Computed values

Within PBE+D3(BJ), Ga3AlN3P [P3m1] (+1.5% biaxial strain in the (0001) plane, other dimensions held) is found to have a DOS near EF (about ±0.2 eV) of 0.061 states/eV per atom.

A sheet of Zr2S2SeTe (on the lattice of Mo2S2SeTe) was studied in RPBE, where its DOS near EF (about ±0.2 eV) equals 0.765 states/eV per atom.

RhPtAl2 [P4/mmm] was studied in LDA (VWN), where its DOS near EF (about ±0.2 eV) equals 0.412 states/eV per atom and its mean Fermi velocity ⟨vF⟩ equals 5.818 10⁵ m/s.

Within WC, gupeiite (triiron silicide) is found to have a DOS near EF (about ±0.2 eV) of 0.715 states/eV per atom, a mean Fermi velocity ⟨vF⟩ of 2.689 10⁵ m/s, a spin polarization near the Fermi level of -7.53 % and a maximum site-projected spin moment of 2.603 μB. When it is measured, the ordered moment is 1.2 μB (for Fe).

Sr2HfFeO6 [Fm-3m] (+1.6% biaxial strain in the (001) plane) was studied in TPSS, where its DOS near EF (about ±0.2 eV) equals 0.325 states/eV per atom, its spin polarization near the Fermi level equals -100 % and its maximum site-projected spin moment equals 1.686 μB.

Within DFT-PBEsol, nickeline (NiAs) [P63/mmc] (-3% biaxial strain in the (0001) plane, other dimensions held) is found to have a DOS near EF (about ±0.2 eV) of 0.466 states/eV per atom, an E_strained − E_unstrained of 30.49 meV per atom and a mean biaxial stress (tension positive) of -12.49 GPa.

Within SCAN, BaSrTiNbO6 [F-43m] (on the lattice of BaSrHfNbO6) is found to have a DOS near EF (about ±0.2 eV) of 0.234 states/eV per atom.

C15 NaAu2 was studied in DFT-r2SCAN, where its DOS near EF (about ±0.2 eV) equals 0.234 states/eV per atom.

MnTe [P63/mmc] was studied in vdW-DF-C09 (remark: not the ground state), where its DOS near EF (about ±0.2 eV) equals 0.860 states/eV per atom, its spin polarization near the Fermi level equals -25.38 % and its maximum site-projected spin moment equals 3.880 μB. Experimentally, it has an ordered moment of 4.62 μB (for Mn, at 2 K, by neutron diffraction, on a single crystal).

Within DFT-PBEsol, a sheet of titanium ditelluride (+3.6% biaxial strain in its plane) is found to have a DOS near EF (about ±0.2 eV) of 0.421 states/eV per atom.

Within DFT-PBE, a sheet of ZrTe2 (+1% uniaxial strain along a shortest lattice vector) is found to have a DOS near EF (about ±0.2 eV) of 0.323 states/eV per atom.

Within WC, EuAl2Si2 [P-3m1] (+1% uniaxial strain along [0001]) (remark: doubtful) is found to have a DOS near EF (about ±0.2 eV) of 0.552 states/eV per atom and a spin polarization near the Fermi level of 73.03 %.

Within PW91, Ni3Ga [Pm-3m] is found to have a DOS near EF (about ±0.2 eV) of 0.861 states/eV per atom, a mean Fermi velocity ⟨vF⟩ of 2.482 10⁵ m/s, a spin polarization near the Fermi level of -48.04 % and a maximum site-projected spin moment of 0.275 μB.

VMn [Pm-3m] was studied in DFT-PBE (remark: doubtful), where its DOS near EF (about ±0.2 eV) equals 0.361 states/eV per atom.

Within DFT (LDA), NiAs-type NiBi [P63/mmc] (+1.6% biaxial strain in the (11-20) plane, other dimensions held) is found to have a DOS near EF (about ±0.2 eV) of 0.674 states/eV per atom.

Within DFT-PBEsol, MnAu2 [I4/mmm] (+1.5% biaxial strain in the (001) plane) is found to have a DOS near EF (about ±0.2 eV) of 0.327 states/eV per atom, a mean Fermi velocity ⟨vF⟩ of 7.874 10⁵ m/s, a spin polarization near the Fermi level of -2.83 %, a maximum site-projected spin moment of 3.722 μB, an E_strained − E_unstrained of 2.902 meV per atom and a mean biaxial stress (tension positive) of 2.009 GPa. As measured, unstrained MnAu2 (I4/mmm) has an ordered moment of 3.5 μB (for Mn).